Calculated properties

According to r2SCAN, Ba1 Cd1 Si1 [P-6m2] has a mass density of 5.13 g cm⁻³, an energy above the convex hull of competing phases of 19 meV/atom, an atomisation energy per atom of 3.01 eV atom⁻¹ and a density of states at the Fermi energy of 0.27 per eV per atom. At the r2SCAN level, As1 Mn2 Rh3 [P-3m1] shows a max. atomic moment of 3.93 μ_B, a μ0M of 1.39 T, a magnitude of the spin polarisation P at the Fermi energy of 99 % and a magnetic energy difference ΔE = E_other − EFM (lowest-energy other order) of 21 meV per magnetic atom. At the r2SCAN level, Cs3 S3 Sb1 [R3c] shows a net magnetization of 0.00 μB per atom. At the HSE06 level, Lu2 O4 Ra1 [Fd-3m] shows a ΔEf of -3.26 eV atom⁻¹. According to spin-polarised G0W0@r2SCAN (with PBE+U's spin-orbit coupling added), tetragonal FeCr2O4 (start: r²SCAN) has a r2SCAN+G0W0 band gap with SOC of 1.53 eV, a conduction band edge spin splitting (r2SCAN+G0W0 with SOC) of 0.04 eV and an E(lowest empty d) − E_CBM (G₀W₀/r²SCAN + SOC) of 0.00 eV. According to r2SCAN+rVV10, Br2 Cl1 I1 Nb1 [Immm] has a net magnetization of 0.00 μB per atom. According to r2SCAN+U+rVV10, Cl3 Cs1 Mo1 [C2/c] has a max. atomic moment of 2.74 μ_B, a μ0M of 0.00 T and a magnetic energy difference ΔE = E_other − EFM (lowest-energy other order) of -89.8 meV per magnetic atom. At the r2SCAN level, O2 Tc1 [P4_2/mnm] shows a ΔEf of -1.67 eV atom⁻¹. As measured, O2 Tc1 (P21/c) has a formation enthalpy of -103.4 kcal/mol, or -1.495 eV/atom (298 K). At the HSE06 level, Cd3 Mn2 S5 [I-4m2] shows a calculated energy gap of 2.50 eV. According to PET-MAD corrected by r2SCAN, Cu2 P2 Ti1 [P-3m1] has a latent heat of fusion per unit volume of the cold crystal of 2.00 kJ/cm³. According to r2SCAN+U, RbMnCl3 [Imma] has a volume per atom of 33.7 A^3/atom. According to r2SCAN+rVV10 with independent particles and HSE06's gap, at long wavelengths, Ba2VSeS4 [P-1] (gap: HSE06, wavelength: 589, thickness: 500) has a zero-frequency IPA refractive index n(0) of 2.50 and a long-wavelength birefringence in the independent-particle approximation of 0.152. According to PBE+U, H1 Mn1 O2 [P1] (remark: the magnetic order is undecided) has a net magnetization of 1.00 μB per atom. At the r2SCAN+U+rVV10 level, Br3 Cl1 Mn2 [P2_1] shows a maximal altermagnetic spin-splitting energy of 0.26 eV, an avg. altermagnetic splitting ΔE_avg of 0.055 eV and an energy of the lowest non-altermagnetic order relative to the lowest altermagnetic order of 7.7 meV per magnetic atom. According to r2SCAN+U, Cr2 O6 V1 [Fdd2] has a net magnetization of 0.56 μB per atom. At the r2SCAN level, F4 O2 V3 [P4_2/mnm] shows a current spin polarization along the optimal direction of 0.0 %, a maximal altermagnetic spin-splitting energy of 0.00 eV, an avg. altermagnetic splitting ΔE_avg of 0.000 eV and an energy of the lowest non-altermagnetic order relative to the lowest altermagnetic order of -1.8 meV per magnetic atom. According to r2SCAN, I1 Li1 O3 [P6_3] has a ΔEf of -1.00 eV atom⁻¹. In the lab, I1 Li1 O3 (P63) shows a formation enthalpy of -120.31 kcal/mol (298 K). According to r2SCAN, Ba1 Ge1 O6 Te1 [P312] has a mass density of 5.44 g cm⁻³, an energy above the convex hull of competing phases of -55 meV/atom and an atomisation energy per atom of 4.76 eV atom⁻¹. According to PBE, YIr2P2 [I4/mmm] has a mass density of 11.22 g cm⁻³, an atomisation energy per atom of 6.02 eV atom⁻¹ and a density of states at the Fermi energy of 0.44 per eV per atom. According to HSEsol, K2PdSe2 [Immm] has a volume per atom of 26.3 A^3/atom. At the r2SCAN+rVV10 level, GaF3·2H2O [C2/m] shows a volume per atom of 8.9 A^3/atom. At the r2SCAN level, Co4 Ni1 Pt1 [Amm2] shows a max. atomic moment of 2.01 μ_B, a μ0M of 1.42 T, a magnitude of the spin polarisation P at the Fermi energy of 51 % and a magnetic energy difference ΔE = E_other − EFM (lowest-energy other order) of 164 meV per magnetic atom. According to r2SCAN, Co1 P1 V1 [Pnma] has a max. atomic moment of 1.23 μ_B, a μ0M of 0.00 T, a magnitude of the spin polarisation P at the Fermi energy of 0.0 % and a magnetic energy difference ΔE = E_other − EFM (lowest-energy other order) of -33 meV per magnetic atom. According to r2SCAN, Cl1 H2 Nd1 O2 [P2_1/m] has a volume per atom of 12.7 A^3/atom. In experiments on it, the volume is 12.58 Å³/atom (diffraction).